First-principles data

PdSb32O47 [P1]; r2SCANh; volume 17.3 Å³/atom
ZnCdSeS [Pca21]; HSE06; calculated E_g^dir 2.29 eV; calculated E_g^SOC 2.21 eV [expt.: Cd0.5Zn0.5S0.5Se0.5 (wurtzite, P63mc): band gap 2.43 eV (film, 300 K, optical transmission)]